| crystal | symmetry | case | functional | remark | total magnetic moment per atom [μB per atom] | lab value |
|---|---|---|---|---|---|---|
| GdYIn2Al4 | P4/mmm | 1 + 1 superlattice | DFT (LDA) | - | 0.86 | - |
| AsErPPd | P4/nmm, no. 129 | - | DFT-r2SCAN | - | 0.65 | - |
| AlFePRu | Pmm2, no. 25 | 2 + 2 superlattice | DFT-r2SCAN | doubtful | 0.28 | - |
| Fe4RbKSe4 | P4/nmm | 2 + 2 superlattice | DFT-PBEsol | - | 1.15 | - |
| SnMoO4 | I41md | - | DFT-PBEsol | - | 0.32 | - |
| KRbGd2Se2S2 | Pm | 2 + 2 superlattice | DFT-HSE06 | - | 1.75 | - |
| VSnO4 | Cmmm | 1 + 1 superlattice | DFT-HSE06 | - | 0.17 | - |
| A15 vanadium-gallium | Pm-3n, no. 223 | - | DFT-r2SCAN | - | 0.42 | - |
| GeMn2Pd4Si | Amm2, no. 38 | 1 + 1 superlattice | DFT-r2SCAN | - | 1.08 | - |
| CoCuFeNi | Pmm2, no. 25 | 1 + 1 superlattice | DFT (LDA) | - | 1.15 | - |
| Ca2O3V | P-3m1, no. 164 | - | DFT-PBEsol | not the ground state | 0.48 | - |
| D03 Fe3Ga | Fm-3m | - | DFT-r2SCAN | - | 1.81 | - |
| Sr2FeCuO4 | Amm2 | 1 + 1 superlattice | DFT-HSE06 | - | 0.60 | - |
| CuGdSi | P6_3/mmc, no. 194 | - | DFT-PBEsol | - | 2.36 | CuGdSi (AlB2 type, P6/mmm): saturation moment per atom = 2.3 μB |
| FeK2O6Ru | Fm-3m, no. 225 | 1 + 1 superlattice | DFT-r2SCAN | doubtful | 0.40 | - |
| CsNiS2 | R-3m, no. 166 | - | SOGGA | - | 0.25 | - |
| Ir3Mn | P6_3/mmc, no. 194 | - | DFT-r2SCAN | not the ground state | 0.62 | - |
| MnRuAs2P2 | P2/m | 1 + 1 superlattice | MS-PBEl | - | 0.17 | - |
| Fe2RuRhPt2 | P4mm | 1 + 1 superlattice | DFT-PBEsol | not the ground state | 0.81 | - |
| CCoIr2Mg | P4/mmm, no. 123 | - | HSE03 | doubtful | 0.37 | - |
| CoFeGeRu | F-43m, no. 216 | 1 + 1 superlattice | TM | - | 1.22 | CoFeGeRu (F-43m): saturation moment per atom = 1.25 μB (5 K, isothermal magnetisation) |
| Mo2Ni3Pt3 | R-3m, no. 166 | 1 + 1 superlattice | vdW-DF-cx | doubtful | 0.23 | - |
| Fe4Mn2SiSn | P4/nmm, no. 129 | 2 + 2 superlattice | DFT-r2SCAN | - | 1.54 | - |
| FeMn | Pm-3m, no. 221 | - | OFR2 | - | 1.54 | - |
| FeGe2Ni | P6/mmm, no. 191 | 1 + 1 superlattice | DFT-r2SCAN | - | 0.60 | - |
| Fe2Co4AlGa | P4/mmm | 1 + 1 superlattice | DFT-PBEsol | - | 1.24 | - |
| CoMnNiPd | R3m, no. 160 | 1 + 1 superlattice | DFT-HSE06 | doubtful: it relaxed to a cell whose proportions differ from the given one's by over 8% | 1.88 | - |
| BCCo2Dy | I4mm, no. 107 | - | DFT-HSE06 | - | 1.05 | - |
| CoFeNi2 | P4/mmm, no. 123 | - | WC | - | 1.38 | - |
| Fe2NiPt3 | P4/mmm, no. 123 | - | AM05 | - | 1.25 | - |
| CsGdSeS | P2/m | 1 + 1 superlattice | DFT-r2SCAN | - | 1.75 | - |
| CoFePt6 | Fm-3m, no. 225 | 1 + 1 superlattice | WC | - | 0.87 | - |